DFT results

PBE+D3(BJ) run on FeZnAsCl [Cm, No. 8], +1.2% biaxial strain in the (001) plane finished: largest single-site spin moment (m_max) = 3.168 μB, energy relative to the unstrained structure = 1.309 meV/atom, average in-plane stress (σ_xx + σ_yy)/2 (tensile > 0) = 0.796 GPa
DFT (PBE) run on TiBiSc₂O₆ [R3, No. 146] finished: largest single-site spin moment (m_max) = 0.157 μB
DFT (PBE) run on ScMn₂SbO₆ [Fm3̄m, No. 225] (remark: not the ground state) finished: largest single-site spin moment (m_max) = 4.565 μB [lab value: ScMn2SbO6 (R3): ordered moment 4.62 μB (for Mn, 4 K, neutron powder diffraction)]
PBE+U run on Rb₄CuNiF₈ [I4/mcm, No. 140] finished: largest single-site spin moment (m_max) = 1.850 μB
DFT (PBEsol) run on HMnO2 [Pmn21] (remark: not the ground state) finished: largest single-site spin moment (m_max) = 3.658 μB
DFT-LDA run on Mg₂TiMnO₆ [P4/mmm, No. 123] (remark: not the ground state) finished: largest single-site spin moment (m_max) = 2.464 μB
PBE+U run on NaCoMo₂O₈ [P1̄, No. 2] finished: largest single-site spin moment (m_max) = 3.120 μB
DFT (PBE) run on SrNi₄As₆ [C2/c, No. 15] finished: largest single-site spin moment (m_max) = 0.000 μB
PBE+U run on Gd₃Cu₈Pb₄ [P6₃mc, No. 186] finished: largest single-site spin moment (m_max) = 6.970 μB
DFT (PBE) run on TiLuSc2O6 [R32] finished: largest single-site spin moment (m_max) = 0.785 μB
PBE+U run on Li₂ZnCoF₇ [Imma, No. 74] finished: largest single-site spin moment (m_max) = 3.240 μB
HSEsol run on SrGdCuO₄ [I4mm, No. 107] finished: largest single-site spin moment (m_max) = 6.847 μB
WC run on NiTiO₂Br₂, freestanding sheet finished: largest single-site spin moment (m_max) = 1.442 μB
PBE+U run on LiMnPO₄ [P4̄2c, No. 112] finished: largest single-site spin moment (m_max) = 4.043 μB [lab value: LiMnPO4 (olivine, Pnma): ordered moment 5.2 μB (for Mn, neutron diffraction)]
optB88-vdW run on VBrCl [Cm, No. 8], -1% uniaxial strain along [100] finished: largest single-site spin moment (m_max) = 2.714 μB
PBE+U run on Eu₂PtNi₆P₄ [Pmn2₁, No. 31] finished: largest single-site spin moment (m_max) = 6.670 μB
DFT (PBE) run on Rb2Mn3GeAs4 [C222] finished: largest single-site spin moment (m_max) = 3.650 μB
PBE0 run on Li2CoCl4 [Cmmm], +1.6% uniaxial strain along [100], other dimensions held finished: largest single-site spin moment (m_max) = 2.659 μB [lab value: unstrained Li2CoCl4 (Cmmm): ordered moment 2.1 μB (for Co, 1.5 K, zero-field neutron powder diffraction)]
PBE+U run on Eu5Ni6Pb4Sn14 [F-43m] finished: largest single-site spin moment (m_max) = 6.730 μB
PBE+U run on Ba5Ni2CrO10 [I4/mmm] finished: largest single-site spin moment (m_max) = 2.560 μB
LDA (VWN) run on CdCl2-type MnCl₂ (remark: not the ground state) finished: largest single-site spin moment (m_max) = 4.447 μB
DFT (PBE) run on V₉Co₄NiSi₈ [Immm, No. 71] finished: largest single-site spin moment (m_max) = 0.000 μB
HSE06 hybrid DFT run on HgMnTe₂ [Cm, No. 8] finished: largest single-site spin moment (m_max) = 4.415 μB
DFT-LDA run on Bi₂FeAlO₆ [Pmm2, No. 25], -1% biaxial strain in the (001) plane (remark: not the ground state) finished: largest single-site spin moment (m_max) = 4.053 μB
PBE+U run on KSrVO₃ [Cmce, No. 64] finished: largest single-site spin moment (m_max) = 1.810 μB
DFT (PBE) run on Y2Co7B3 [P6/mmm] finished: largest single-site spin moment (m_max) = 1.640 μB [lab value: ordered moment 1.66 μB (for Co, Co 2c site, neutron diffraction)]
DFT (PBE) run on Li3SbNi2O6 [C2/c] finished: largest single-site spin moment (m_max) = 1.534 μB [lab value: Li3SbNi2O6 (C2/m): ordered moment 1.62 μB (for Ni, at a low temperature, by neutron diffraction, on a powder)]
PBE+U run on Co₃Cr₄O₆F₆ [I4̄3m, No. 217] finished: largest single-site spin moment (m_max) = 3.110 μB
PBE+U run on Rb₂KNiF₅ [P4/mbm, No. 127] finished: largest single-site spin moment (m_max) = 1.780 μB
rSCAN run on rutile FeF₂, -1% biaxial strain in the (001) plane finished: largest single-site spin moment (m_max) = 3.420 μB [lab value: unstrained FeF2 (rutile, P42/mnm): ordered moment 3.93 μB (single crystal, for Fe, high-energy nonresonant magnetic x-ray diffraction)]
HSE06 hybrid DFT run on Cu3Si4O12 [Im-3] finished: largest single-site spin moment (m_max) = 0.365 μB
DFT (PBE) run on Ni3Al2 [P4/mmm], +0.75% biaxial strain in the (001) plane (remark: doubtful) finished: largest single-site spin moment (m_max) = 0.202 μB